compound & symmetry & case & observed & functional & remark & result \\
\hline
trigonal Pb$_{5}$ZnSe$_{2}$Te$_{4}$ & P3m1, no. 156 & - & - & r²SCAN+SOC & - & hole mass (harmonic mean over directions) 0.510 m_e \\
tetragonal Zr$_{2}$NiSi$_{2}$ & P4/mbm, no. 127 & - & - & PBEsol & - & density of states within about 0.2 eV of the Fermi level 0.472 states/eV per atom; shear modulus (Hill average) 90.14 GPa; Young's modulus (Hill average) 228.1 GPa; elastic constant C11 234.4 GPa; elastic constant C12 109.8 GPa; elastic constant C13 131.0 GPa \\
chalcopyrite silver aluminum selenide & - & - & band gap 2.55 eV & evGW@r²SCAN & - & calculated smallest direct gap 2.751 eV \\
tetragonal Y$_{2}$GeS & I-42d, no. 122 & - & - & PBEsol & - & volume 31 Å³ per atom \\
hexagonal VAg$_{2}$ & P6/mmm, no. 191 & - & - & PBEsol & not the ground state; doubtful & elastic Debye temperature 315.1 K \\
orthorhombic VSi & Pnma, no. 62 & constrained to the TiSi lattice & - & optB88-vdW & - & density of states within about 0.2 eV of the Fermi level 0.990 states/eV per atom \\
tetragonal HfTiCu & P4/mmm, no. 123 & - & - & LDA & - & volume 16 Å³ per atom \\
monoclinic Y$_{3}$LuGa$_{2}$B$_{2}$ & Cm, no. 8 & - & - & HSE06 & - & energy of formation -0.4 eV per atom \\